{"formula": "cubic CdFrCl₃", "sg": "Pm3̄m, No. 221", "xc": "HSE", "ΔH_f [eV atom⁻¹]": -1.60}
{"formula": "cubic Co₄V₄SiGe₃", "sg": "P4̄3m, No. 215", "xc": "r²SCAN", "m_e* [mₑ]": 0.43}
{"formula": "TiVSi2C4", "sg": "Pm", "xc": "r²SCAN-L", "ΔH_f [eV atom⁻¹]": -0.10}
{"formula": "trigonal AlIn₃As₄", "sg": "P3m1, No. 156", "xc": "HSE", "average volume per atom [Å³/atom]": 27.0}
{"formula": "trigonal Ag₂SrSe₂", "sg": "P3̄m1, No. 164", "xc": "GGA-PBEsol", "average volume per atom [Å³/atom]": 23.7}
{"formula": "tetragonal Cu₂MgAu", "sg": "P4/mmm, No. 123", "xc": "HISS", "average volume per atom [Å³/atom]": 14.8}
{"formula": "monoclinic Ca₂SiSe₅", "sg": "Cm, No. 8", "xc": "r²SCAN", "average volume per atom [Å³/atom]": 26.7}
{"formula": "trigonal Ga₅B₃N₆As₂", "sg": "P3m1, No. 156", "xc": "HSE", "calculated band gap [eV]": 0.00}
{"formula": "orthorhombic AgNa₂Cl₃", "sg": "Immm, No. 71", "case": "+2% biaxial strain in the (001) plane", "xc": "GGA-PBEsol", "minimum optical phonon frequency ω_min at the Γ point (imaginary modes negative) [1/cm]": 45.92}
{"formula": "orthorhombic PbCdGeO₄", "sg": "Pmc2₁, No. 26", "case": "+1.6% biaxial strain in the (100) plane", "xc": "AM05", "electronic DOS in a window of about ±0.4 eV centered on the Fermi energy [states/eV per atom]": 0.129}
{"formula": "orthorhombic Bi₂WO₆ (bismuth tungsten oxide)", "sg": "Aea2, No. 41", "case": "-2.25% uniaxial strain along [010]", "xc": "r²SCAN", "average volume per atom [Å³/atom]": 13.8, "experiment": "unstrained Bi2WO6 (Pca21): volume 13.55 Å³/atom (diffraction)"}
{"formula": "rhombohedral Ir₂V₃Nb₃", "sg": "R32, No. 155", "xc": "r²SCAN", "average volume per atom [Å³/atom]": 15.3}
{"formula": "Mn2C", "sg": "Pnnm", "xc": "HSE", "remark": "doubtful", "electronic DOS in a window of about ±0.2 eV centered on the Fermi energy [states/eV per atom]": 0.231, "electron spin polarization in an energy window around E_F [%]": -54.98, "largest atomic spin magnetic moment [μB]": 3.132}
{"formula": "tetragonal CuNaAsO₄", "sg": "I4̄, No. 82", "xc": "MACE-MPA-0 (machine-learned potential)", "Hill-averaged shear modulus G_H [GPa]": 15.38, "VRH Young's modulus [GPa]": 41.04, "elastic modulus C11 [GPa]": 107.2, "elastic modulus C12 [GPa]": 41.50, "elastic modulus C13 [GPa]": 35.20, "elastic modulus C33 [GPa]": 30.81}
{"formula": "trigonal SnMo₃S₆Se₂", "sg": "P3m1, No. 156", "xc": "rVV10", "ΔH_f [eV atom⁻¹]": -0.62}
{"formula": "orthorhombic GaInS₃", "sg": "Cmc2₁, No. 36", "case": "+1.5% biaxial strain in the (010) plane", "xc": "HSE06+D3", "minimum optical phonon frequency ω_min at the Γ point (imaginary modes negative) [1/cm]": 39.97}